DFT results

crystal, space group, system, method, remark, result, observed
ZnMg5S2Te4, P3m1, -, DFT-HSE06, -, theoretical lowest direct bandgap 2.505 eV, -
MgCu2GeSe4, I-42m, -3% uniaxial strain along [001], GW (G0W0@HSE06), -, theoretical lowest direct bandgap 1.317 eV, -
ordered Mg0.4Zn0.6S0.2Te0.8, R3m, +1% biaxial strain parallel to (11-20), CAM-B3LYP, -, theoretical lowest direct bandgap 4.471 eV, -
ordered Rb2NaP0.5As0.5, P-6m2, using the K4Na2PAs cell parameters, DFT-HSE06, -, theoretical lowest direct bandgap 0.989 eV, -
cubic cuprous nitride, -, +3% uniaxial deformation along [111], DFT-PBEsol, doubtful: the gap is so narrow that the bands may be crossed or inverted, theoretical lowest direct bandgap 0.349 eV, "Cu3N (cubic anti-ReO3, Pm-3m): smallest direct gap = 1.68 eV (film, 300 K, FTIR transmission and reflection)"
AlNaSbH, P6_3mc, -, GW (G0W0@HSE06), -, theoretical lowest direct bandgap 3.398 eV, -
PoCl, C2/m, "+2.25% biaxial strain in (001), no Poisson relaxation", LDA+SOC, -, theoretical lowest direct bandgap 0.536 eV, -
ordered Mg0.5Cd0.5SiP2, I-4, +1.2% biaxial strain parallel to (001), DFT-HSE06, -, theoretical lowest direct bandgap 2.001 eV; strain energy Es 1.821 meV/atom; average in-plane stress (σxx + σyy)/2 (tensile > 0) 1.141 GPa, -
SnSi2O6, Ima2, -, DFT-PBEsol, -, theoretical lowest direct bandgap 3.277 eV, -
SnBa2OS3, Immm, -, DD-PBE0, -, theoretical lowest direct bandgap 1.791 eV, -
rock-salt strontia, Fm-3m, +1% uniaxial deformation along [110], mBJ, -, theoretical lowest direct bandgap 4.979 eV, "unstrained SrO (NaCl type, Fm-3m): smallest direct gap = 5.79 eV (single crystal, 2 K, direct gap at X point)"
CsPN2, Fd-3m, -, PBEsol0, -, theoretical lowest direct bandgap 5.017 eV, -
ordered In0.25Al0.75P0.75Sb0.25, P3m1, using the InAl3P3As cell parameters, DFT-HSE06, -, theoretical lowest direct bandgap 1.125 eV, -
ordered MgGe0.5Si0.5P2, I-4, using the Mg2SnSiP4 cell parameters, SCAN0, -, theoretical lowest direct bandgap 3.171 eV, -
KRbS, P42/mmc, -, evGW0@r²SCAN, -, theoretical lowest direct bandgap 4.083 eV, -
CuYBaS3, Cmcm, -, HISS, -, theoretical lowest direct bandgap 2.819 eV, -
NaH2N, P-42_1m, -, DFT (LDA), -, theoretical lowest direct bandgap 2.765 eV, -
ordered Cd0.5Mg0.5S0.25Te0.75, Pmm2, -, DFT-PBEsol, -, theoretical lowest direct bandgap 1.253 eV, -
Cs2PoBrCl5, I4mm, "+3% biaxial strain in the (100) plane, other dimensions held", DFT-HSE06, -, theoretical lowest direct bandgap 4.193 eV, -
Sn2CdBaTe4, P2/m, using the BaSrSn2Te4 cell parameters, HISS+SOC, doubtful: the gap is so narrow that the bands may be crossed or inverted, theoretical lowest direct bandgap 0.321 eV, -
Sc2InAlN4, Cmmm, -, M06, -, theoretical lowest direct bandgap 2.803 eV, -
KCd2InSe4, I-42m, +3% biaxial strain in the (001) plane, DSH, -, theoretical lowest direct bandgap 1.621 eV, -
ordered Rb0.5K1.5ZnAsH, Pm, -, evGW@r²SCAN, -, theoretical lowest direct bandgap 3.371 eV, -
Mg2KInS4, I-42m, on the lattice of Mg2AgInS4, DFT-HSE06, -, theoretical lowest direct bandgap 3.892 eV, -